DFT results

NiSc (space group Cmcm)
functional: HSE06
mean density of states in a window of roughly ±0.2 eV centred on EF: 0.499 states/eV per atom
average electron speed at the Fermi level: 4.816 10⁵ m/s
modulus of rigidity (Hill average): 39.37 GPa
VRH-averaged elastic modulus E: 104.7 GPa
VRH Poisson's ratio: 0.330
longitudinal acoustic velocity (polycrystalline average): 5.422 km s⁻¹

HgHfF6 (space group Fm-3m)
functional: HSE06
D_calc: 5.176 g/cm3
mean distance to the closest neighbouring atom: 2.029 Å
cell parameter a: 8.585 Å
avg. NN distance at the Hg site (6 neighbors): 2.303 Å

ordered Cd0.5Hg0.5Se (space group R3m)
functional: r2SCAN
lowest optical phonon frequency at Γ (imaginary shown as negative): 24.90 cm-1
κ_lat ⊥ c at 300 K: 1.424 W m-1 K-1

hexagonal La2O3 (space group P-3m1)
functional: PBEsol
average volume per atom: 16 A^3/atom
experiment: La2O3 (Ia-3): volume = 18.62 Å³/atom (diffraction)